{"formula": "PtTiTe4", "sg": "P-3m1", "xc": "DFT (r2SCAN)", "atomic volume [Å^3/atom]": 28.0}
{"formula": "PdCrSe3", "sg": "P2_1/m", "xc": "r2SCAN+rVV10", "atomic volume [Å^3/atom]": 19.6}
{"formula": "BiGaO3", "sg": "Pcca", "xc": "DFT (r2SCAN)", "atomic volume [Å^3/atom]": 13.9}
{"formula": "Al2TaO5", "sg": "P1", "xc": "DFT (r2SCAN)", "atomic volume [Å^3/atom]": 9.6}
{"formula": "Zn7FeScO10", "sg": "R3m", "xc": "r2SCAN+U", "atomic volume [Å^3/atom]": 11.7}
{"formula": "NiPdF4", "sg": "Pnc2", "xc": "r2SCAN+U", "atomic volume [Å^3/atom]": 12.3}
{"formula": "PdSi6", "sg": "Pmm2", "xc": "DFT (r2SCAN)", "atomic volume [Å^3/atom]": 19.3}
{"formula": "BaYGaTe4", "sg": "Pnma", "xc": "DFT (r2SCAN)", "atomic volume [Å^3/atom]": 40.4}
{"formula": "Sb2SiSe7", "sg": "P1", "xc": "r2SCAN+rVV10", "atomic volume [Å^3/atom]": 28.7}
{"formula": "Li5N", "sg": "C2/m", "case": "without spin polarization", "xc": "DFT (r2SCAN)", "atomic volume [Å^3/atom]": 13.7}
{"formula": "BaYCuO3", "sg": "C2/c", "xc": "DFT (r2SCAN)", "atomic volume [Å^3/atom]": 18.0}
{"formula": "YCoHfN3", "sg": "C2/m", "xc": "DFT (r2SCAN)", "atomic volume [Å^3/atom]": 11.9}
{"formula": "Ni9Al17O34", "sg": "C2/m", "xc": "r2SCAN+U", "atomic volume [Å^3/atom]": 9.8}
{"formula": "Ta2MoO7", "sg": "Cm", "xc": "r2SCAN+U", "atomic volume [Å^3/atom]": 13.8}
{"formula": "GdRuO4", "sg": "P-1", "xc": "DFT (r2SCAN)", "atomic volume [Å^3/atom]": 12.3}
{"formula": "Mg2PdO4", "sg": "Imma", "xc": "DFT (r2SCAN)", "atomic volume [Å^3/atom]": 10.9}
{"formula": "Cu2RuO3", "sg": "C2/m", "xc": "DFT (r2SCAN)", "atomic volume [Å^3/atom]": 11.4}
{"formula": "K2BaGd2O5", "sg": "R3m", "xc": "DFT (r2SCAN)", "atomic volume [Å^3/atom]": 17.6}
{"formula": "SmAlSF4", "sg": "P-1", "xc": "r2SCAN+rVV10", "atomic volume [Å^3/atom]": 14.5}
{"formula": "MnS2", "sg": "Fd-3m", "xc": "r2SCAN+rVV10", "atomic volume [Å^3/atom]": 18.2, "expt.": "MnS2 (Pa-3): volume = 18.76 Å³/atom (diffraction)"}
{"formula": "Sr2YbTaO6", "sg": "P2_1/c", "xc": "DFT (r2SCAN)", "atomic volume [Å^3/atom]": 13.8}
{"formula": "CuMoO3", "sg": "P2_1/m", "xc": "DFT (r2SCAN)", "atomic volume [Å^3/atom]": 12.9}
{"formula": "Cu2Se3", "sg": "P-1", "xc": "r2SCAN+rVV10", "atomic volume [Å^3/atom]": 21.8}
{"formula": "Sc2TiAl", "sg": "P4/mmm", "xc": "DFT (r2SCAN)", "atomic volume [Å^3/atom]": 20.3}